{"compound": "3C-SiC", "space_group": "F4̄3m", "system": "ε_biax = -3% in the (001) plane, all other strains zero", "method": "SCAN", "remark": "without LO-TO splitting", "ω_max(Γ) [1/cm]": 852, "expt.": "unstrained SiC (3C (zinc blende), F-43m): highest zone-centre phonon = 797.5 cm⁻¹ (292 K, FTIR reflectance)"}
{"compound": "CaBaSb₄O₁₂", "space_group": "P3̄1m", "system": "biaxially strained by +1.6% in the (0001) plane", "method": "PBE0@PBE", "calculated smallest valence-to-conduction band gap at the same k-point [eV]": 5.248}
{"compound": "YTaO4", "space_group": "P-4m2", "system": "at 4.5 GPa", "method": "SevenNet-l3i5 (machine-learned potential)", "average volume per atom [Å3/atom]": 11.3, "expt.": "YTaO4 (P2/c) at ambient pressure: volume = 12.21 Å³/atom (diffraction)"}
{"compound": "Pb₄Sb₂O", "space_group": "I4/mmm", "method": "DFT (PBE)", "remark": "doubtful", "DOS within ~0.2 eV of EF [states/eV per atom]": 0.135}
{"compound": "HfSiC₂", "space_group": "P6₃mc", "system": "uniaxially strained by +3% along [112̄0]", "method": "HSE06@PBE", "calculated bandgap energy [eV]": 2.05}
{"compound": "L10 FeNi", "method": "EAM (force field)", "ΔE relative to the CuPt-type structure [meV per atom]": -167.2}
{"compound": "MgAgAs-type NiLuSb", "method": "AM05", "calculated bandgap energy [eV]": 0.28}
{"compound": "PbSnCaCl₆", "space_group": "P312", "system": "biaxially strained by +2.4% in the (0001) plane", "method": "DFT (PBEsol)", "ε⊥ (normal to the (0001) plane) [%]": -3.967}
{"compound": "CuMg₃Cl₈", "system": "two-dimensional crystal", "method": "DFT (PBE)", "net magnetization [Bohr magnetons per atom]": 0.08}
{"compound": "SnPr₂Ge₂", "space_group": "P4/mbm", "method": "PET-OMat-S (machine-learned potential)", "average volume per atom [Å3/atom]": 25.9}
{"compound": "ordered Cd₀.₅Zn₀.₅O", "space_group": "Pmc2₁", "system": "biaxially strained by +1.5% in the (010) plane", "method": "PBE+D3(BJ)", "average volume per atom [Å3/atom]": 14.3}
{"compound": "SnRbBr₃", "space_group": "Pm3̄m", "system": "biaxially strained by +0.5% in the (111) plane", "method": "DFT (PBE)", "mh* (harmonic average over directions) [mₑ]": 0.065, "strain energy [meV per atom]": 0.128, "mean in-plane stress (negative in compression) [GPa]": 0.095}
{"compound": "Al₂GaInSe₆", "space_group": "R3", "system": "uniaxially strained by +2% along [112̄0]", "method": "DFT (PBEsol)", "unit-cell edge length a [Å]": 6.536, "unit-cell parameter c [Å]": 17.53, "density [g cm⁻³]": 5.398, "mean distance to the closest neighbouring atom [Å]": 2.547, "minimum first-shell distance around Se [Å]": 2.524, "longest Se–neighbour distance in the first coordination sphere [Å]": 2.851}
{"compound": "GaV₃", "space_group": "Cmmm", "method": "SCAN", "remark": "doubtful: it includes the strain energy of another functional's geometry", "E − E(P63/mmc) [meV per atom]": 48.01}
{"compound": "B20 FeSi", "method": "DFT-LDA", "remark": "doubtful: the gap is so narrow that the bands may be crossed or inverted", "calculated bandgap energy [eV]": 0.12, "expt.": "band gap = 0.06 eV (cubic, approximate, below 100 K; gap closes at higher temperature)"}
{"compound": "Sc2AgCuCl8", "space_group": "P-4", "system": "+4.5% biaxial strain in the (110) plane", "method": "DFT (PBEsol)", "electron band mass [mₑ]": 0.95}